Simulation summary

| Formula | Space group | Functional | Remark | Result | measured |
|---|---|---|---|---|---|
| CaYCdTl | F-43m, cubic | r2SCAN meta-GGA | - | formation energy from the elements -0.46 eV/atom | - |
| KHF$_{2}$ | Pnnm, orthorhombic | r2SCAN meta-GGA | - | average volume per atom 16.1 Å^3/atom | KHF2 (I4/mcm): volume = 13.68 Å³/atom (diffraction) |
| SrMgH$_{4}$ | Cmc2$_{1}$, orthorhombic | HSE06 hybrid DFT | without LO-TO splitting | highest-frequency Γ mode without LO–TO splitting 1426 cm-1 | - |
| AgCu$_{3}$S$_{2}$ | P2$_{1}$, monoclinic | a learned potential, Reuss's bound at 300 K, on a structure that the potential relaxed and DFT didn't | - | K$_{R}$ (300 K, MLIP) 82.7 GPa | - |
| RbTaPdAs$_{2}$ | P3m1, trigonal | r2SCAN+rVV10 | - | calculated density 6.93 g/cc; atomisation energy per atom 4.40 eV/atom; density of states at the Fermi energy 0.452 per eV per atom | - |
| Ac3SnC | Pm-3m | r2SCAN+rVV10 | - | calculated density 8.43 g/cc; decomposition energy (negative if stable) 82 meV per atom; atomisation energy per atom 4.95 eV/atom; density of states at the Fermi energy 0.50 per eV per atom | - |
| Na3Tl | I4/mmm | GGA-PBEsol | - | temperature coefficient of the phonon-limited resistivity at room temperature 0.34 % per K | - |
| Pt$_{7}$Sb | Fm-3m, cubic | r2SCAN meta-GGA | - | average volume per atom 15.9 Å^3/atom | - |